Computed values

Crystal, Symmetry, Case, measured, Theory, Remark, Result
Ni₃Sb, "Pm3̄m, No. 221", -, "Ni3Sb (δ, Pmmn): formation enthalpy -75.3 kJ/mol, or -0.195 eV/atom", DFT (LDA), -, ΔEf -0.19 eV atom⁻¹
Nb₄Au₃, "P6/mmm, No. 191", -, -, DFT-PBEsol, -, K0 201 GPa
Nb2Ru, I4/mmm, -, -, DFT-r2SCAN, -, room-temperature resistivity 30.2 μΩ cm
LiLu2NbO6, R3, -, -, HSE06+BSE, doubtful, binding energy of the first direct exciton 1.128 eV; spectral position of the lowest-energy bright exciton 4.654 eV; refractive index n at 589 nm with electron-hole interaction 2.130
LaAgSe₂, "P2/m, No. 10", -, -, DFT-r2SCAN, -, volume per atom 28.9 Å^3/atom
NaLaAuAs, "F4̄3m, No. 216", -, -, HSEsol, -, calculated minimum direct band gap 0.861 eV
ZnV₂O₆, "Amm2, No. 38", -1% equibiaxial strain in (001), unstrained ZnV2O6 (C2): volume 11.07 Å³/atom (diffraction), DFT-r2SCAN, -, volume per atom 14.7 Å^3/atom
Na₂TlInBr₄, "P2/m, No. 10", under uniaxial strain of +3% in the [100] direction, -, DFT-HSE06, -, longest center-to-vertex distance in the Br coordination polyhedron 3.356 Å; average transverse strain -0.916 %